{"compound": "HfGeSi2O8", "space_group": "I-4m2", "method": "PBE", "ΔEf [eV/atom]": -2.4}
{"compound": "potassium silver chromium oxide K3AgCr2O8", "space_group": "P-3m1", "method": "PBEsol", "volume [A^3/atom]": 16}
{"compound": "Ga6TeSe2S3", "system": "sheet, +1.6% uniaxial strain along a shortest lattice vector, other dimensions held", "method": "r2SCAN", "remark": "doubtful", "ionization potential [eV]": 6.2}
{"compound": "TaWMoP3", "space_group": "P-6m2", "system": "P-6m2 order with 14% unlike pairs", "method": "RPBE", "remark": "doubtful: it includes the strain energy of another functional's geometry", "ΔEf [eV/atom]": -0.6}
{"compound": "HfZrO4", "space_group": "Pc", "method": "PBEsol", "theoretical min. direct gap [eV]": 3.808}
{"compound": "potassium manganese phosphide KMnP", "space_group": "P4/nmm", "experiment": "ordered moment 3.96 μB (powder, for Mn, 12 K, neutron diffraction)", "method": "PBEsol", "Voigt–Reuss–Hill shear modulus [GPa]": 8.36, "Young's modulus E in the Hill approximation [GPa]": 20.25, "maximum local spin moment [Bohr magnetons]": 2.625, "νH": 0.211}
{"compound": "gold bromide AuBr", "space_group": "I4_1/amd", "method": "r2SCAN", "hole eff. mass (directional harmonic avg.) [m0]": 0.737}
{"compound": "hafnium vanadium nitride HfVN2", "space_group": "Pmmn", "method": "PBE", "remark": "without LO-TO splitting", "highest optical phonon frequency at Γ [1/cm]": 663}
{"compound": "strontium hafnium manganese oxide Sr3HfMn2O9", "space_group": "P4mm", "system": "-2.25% biaxial strain in the (001) plane", "method": "PBEsol", "D(E) averaged from about 0.4 eV below to about 0.4 eV above EF [states/eV per atom]": 0.268, "degree of spin polarisation around EF [%]": -27.65, "maximum local spin moment [Bohr magnetons]": 2.626, "strain energy Es [meV atom⁻¹]": 5.917, "average in-plane stress (tensile positive) [GPa]": -4.103}
{"compound": "potassium lutetium hafnium selenide KLuHf2Se6", "space_group": "Amm2", "method": "PBEsol", "calculated density [g/cc]": 6.228, "mean nearest-neighbour (NN) spacing [Å]": 2.685, "lattice constant a [Å]": 10.24, "unit-cell parameter b [Å]": 7.247, "length of lattice vector c [Å]": 7.508, "⟨d⟩ from the Lu site to its 5 NNs [Å]": 2.820}
{"compound": "Pt3Ni2Ge2Si3", "space_group": "Cmmm", "system": "at 16 GPa", "method": "PBE+D3(BJ)", "theoretical VBM–CBM gap [eV]": 0.0}
{"compound": "zirconium niobium molybdenum carbide Zr2Nb2MoC5", "space_group": "R-3m", "method": "r2SCAN", "D(E) averaged from about 0.2 eV below to about 0.2 eV above EF [states/eV per atom]": 0.317}